Formation energy: calculated and measured

### C15 ZrMo2 (Fd-3m)
| source | value | notes |
|---|---|---|
| LDA | -0.124 eV/atom | calculated |
| PBE | -0.136 eV/atom | calculated |
| r2SCAN | -0.13 eV/atom | calculated |
| PBEsol | -0.129 eV/atom | calculated |
| PBE0 | -0.127 eV/atom | calculated |
| HSE06 | -0.123 eV/atom | calculated |
| r2SCAN+D4 | -0.116 eV/atom | calculated |
| PBE+D3 | -0.117 eV/atom | calculated |
| lab | -17.4 kJ/mol, or -0.06011 eV/atom | formation enthalpy, powder, high-temperature direct synthesis calorimetry |

### TlF (Pbcm)
| source | value | notes |
|---|---|---|
| PBE | -1.729 eV/atom | calculated |
| rev-vdW-DF2 | -1.793 eV/atom | calculated |
| r2SCAN+rVV10 | -1.889 eV/atom | calculated |
| vdW-DF-cx | -1.712 eV/atom | calculated |
| HSE06 | -1.748 eV/atom | calculated |
| PBE0 | -1.771 eV/atom | calculated |
| lab | -325 kJ/mol, or -1.68 eV/atom | formation enthalpy, 298 K |

### Cu2Se (P21/c)
| source | value | notes |
|---|---|---|
| r2SCAN+rVV10 | -0.124 eV/atom | calculated |
| r2SCAN | -0.133 eV/atom | calculated |
| lab | -65.7 kJ/mol, or -0.227 eV/atom | formation enthalpy, powder, 298.15 K, EMF |
| lab | -59.31 kJ/mol, or -0.2049 eV/atom | formation enthalpy, powder, 298.15 K, calorimetry |

### alpha-MnTe
| source | value | notes |
|---|---|---|
| r2SCAN | -0.559 eV/atom | calculated |
| r2SCAN+rVV10 | -0.556 eV/atom | calculated |
| PBE | -0.165 eV/atom | calculated |
| r2SCAN+U | -0.557 eV/atom | calculated |
| PBEsol | -0.064 eV/atom | calculated |
| HSE06 | -0.709 eV/atom | calculated |
| MACE-MPA-0 (machine-learned potential) | -0.142 eV/atom | calculated |
| RPBE | -0.242 eV/atom | calculated |
| lab | -111.3 kJ/mol, or -0.5768 eV/atom | formation enthalpy, powder, 298 K, calorimetry |
| lab | -26.2 kcal/mol, or -0.568 eV/atom | formation enthalpy, 298 K, vaporisation measurements |
| lab | -26.6 kcal/mol, or -0.577 eV/atom | formation enthalpy, 298 K, calorimetry |
| lab | -109 kJ/mol, or -0.563 eV per atom | formation enthalpy, at 298 K, from electromotive forces at 300–450 K |

### PrAs (Fm-3m)
| source | value | notes |
|---|---|---|
| r2SCAN-L | -1.675 eV/atom | calculated |
| PBE0 | -1.767 eV/atom | calculated |
| PBE | -1.5 eV/atom | calculated |
| LDA | -1.508 eV/atom | calculated |
| r2SCAN | -1.779 eV/atom | calculated |
| HSE06 | -1.739 eV/atom | calculated |
| PBEsol | -1.507 eV/atom | calculated |
| AM05 | -1.486 eV/atom | calculated |
| lab | -73.4 kcal/mol, or -1.59 eV/atom | formation enthalpy, NaCl structure |

### CoSe (P63/mmc)
| source | value | notes |
|---|---|---|
| SevenNet-l3i5 (machine-learned potential) | -0.164 eV/atom | calculated |
| LDA | -0.252 eV/atom | calculated |
| PBEsol | -0.219 eV/atom | calculated |
| SevenNet-0 (machine-learned potential) | -0.157 eV/atom | calculated |
| PBE | -0.102 eV/atom | calculated |
| PET-OMat-S (machine-learned potential) | -0.14 eV/atom | calculated |
| lab | -14.6 kcal/mol, or -0.317 eV/atom | formation enthalpy, 298 K |

### YbNi3 (R-3m)
| source | value | notes |
|---|---|---|
| r2SCAN | -0.276 eV/atom | calculated |
| lab | -104 kJ/mol, or -0.2695 eV/atom | formation enthalpy |

### TlCu3S2 (C2/m)
| source | value | notes |
|---|---|---|
| r2SCAN+rVV10 | -0.288 eV/atom | calculated |
| r2SCAN | -0.29 eV/atom | calculated |
| PET-MAD-S 1.6 (machine-learned potential) | -0.326 eV/atom | calculated |
| BEEF-vdW | -0.263 eV/atom | calculated |
| HSE06 | -0.334 eV/atom | calculated |
| PBEsol | -0.239 eV/atom | calculated |
| LDA | -0.32 eV/atom | calculated |
| PET-OMat-S (machine-learned potential) | -0.227 eV/atom | calculated |
| lab | -145.8 kJ/mol, or -0.2519 eV/atom | formation enthalpy, 298 K, EMF |
| lab | -159 kJ/mol, or -0.275 eV/atom | formation enthalpy, 298 K, EMF |

### YCu (Pm-3m)
| source | value | notes |
|---|---|---|
| PBE | -0.254 eV/atom | calculated |
| BEEF-vdW, with its ensemble's spread | -0.283 eV/atom | calculated |
| PBEsol | -0.224 eV/atom | calculated |
| revTPSS | -0.18 eV/atom | calculated |
| r2SCAN | -0.222 eV/atom | calculated |
| HSE06 | -0.224 eV/atom | calculated |
| MS2 | -0.203 eV/atom | calculated |
| LAK | -0.22 eV/atom | calculated |
| lab | -39 kJ/mol, or -0.2 eV/atom | formation enthalpy |

### LaNi5 (P6/mmm)
| source | value | notes |
|---|---|---|
| LDA | -0.274 eV/atom | calculated |
| lab | -157.8 kJ/mol, or -0.2726 eV/atom | formation enthalpy, 298 K, direct reaction calorimetry |
| lab | -158.9 kJ/mol, or -0.2745 eV/atom | formation enthalpy, 298 K |
| lab | -159 kJ/mol, or -0.275 eV/atom | formation enthalpy, 298 K, aluminium solution calorimetry |

### Zr3Al2 (P42/mnm)
| source | value | notes |
|---|---|---|
| r2SCAN+rVV10 | -0.439 eV/atom | calculated |
| r2SCAN | -0.442 eV/atom | calculated |
| PET-OMat-S (machine-learned potential) | -0.4 eV/atom | calculated |
| PBEsol | -0.399 eV/atom | calculated |
| lab | -245 kJ/mol, or -0.5079 eV/atom | formation enthalpy, tetragonal Al2Zr3 type (tP20), 298 K, solution calorimetry in liquid Al |

### YBr3 (R-3)
| source | value | notes |
|---|---|---|
| BEEF-vdW | -2.137 eV/atom | calculated |
| HSE06+D3(BJ) | -2.333 eV/atom | calculated |
| HSE06+D3 | -2.101 eV/atom | calculated |
| r2SCAN+D4 | -2.15 eV/atom | calculated |
| r2SCAN+rVV10 | -2.132 eV/atom | calculated |
| rVV10 | -2.192 eV/atom | calculated |
| r2SCAN+D3(BJ) | -2.369 eV/atom | calculated |
| lab | -845.6 kJ/mol, or -2.191 eV/atom | formation enthalpy, 298 K, solution calorimetry in 4 N HX |

### UPb3 (Pm-3m)
| source | value | notes |
|---|---|---|
| r2SCAN | -0.139 eV/atom | calculated |
| lab | -80.01 kJ/mol, or -0.2073 eV/atom | formation enthalpy, 298 K, direct reaction |

### Pd2In (Pnma)
| source | value | notes |
|---|---|---|
| PBE | -0.507 eV/atom | calculated |
| PBEsol | -0.536 eV/atom | calculated |
| PET-OMAD-S (machine-learned potential) | -0.533 eV/atom | calculated |
| PET-OMat-S (machine-learned potential) | -0.519 eV/atom | calculated |
| r2SCAN | -0.567 eV/atom | calculated |
| r2SCAN+rVV10 | -0.579 eV/atom | calculated |
| lab | -181.2 kJ/mol, or -0.6261 eV/atom | formation enthalpy, powder, 320 K, liquid-tin solution calorimetry |

### B2 MgAg (Pm-3m)
| source | value | notes |
|---|---|---|
| PBE | -0.252 eV/atom | calculated |
| HSE06 | -0.234 eV/atom | calculated |
| SevenNet-0 (machine-learned potential) | -0.235 eV/atom | calculated |
| PBE0 | -0.232 eV/atom | calculated |
| PBEsol | -0.253 eV/atom | calculated |
| rVV10 | -0.245 eV/atom | calculated |
| r2SCAN | -0.211 eV/atom | calculated |
| B3LYP | -0.279 eV/atom | calculated |
| lab | -37.6 kJ/mol, or -0.195 eV/atom | formation enthalpy, B2 |
| lab | -36.9 kJ/mol, or -0.1912 eV/atom | formation enthalpy, 273 K, tin solution calorimetry |
| lab | -36.9 kJ/mol, or -0.191 eV per atom | formation enthalpy, at 273 K, by solution calorimetry |

### beta-Si3N4 (P63/m)
| source | value | notes |
|---|---|---|
| r2SCAN | -1.283 eV/atom | calculated |
| LDA | -1.487 eV/atom | calculated |
| PBEsol+D3 | -1.424 eV/atom | calculated |
| PET-MAD-S 1.6+D3(BJ) (machine-learned potential) | -1.363 eV/atom | calculated |
| PW91 | -1.219 eV/atom | calculated |
| HSE06 | -1.186 eV/atom | calculated |
| PBEsol | -1.257 eV/atom | calculated |
| revPBE | -1.021 eV/atom | calculated |
| lab | -828 kJ/mol, or -1.226 eV/atom | formation enthalpy, powder, 298.15 K, fluorine combustion calorimetry |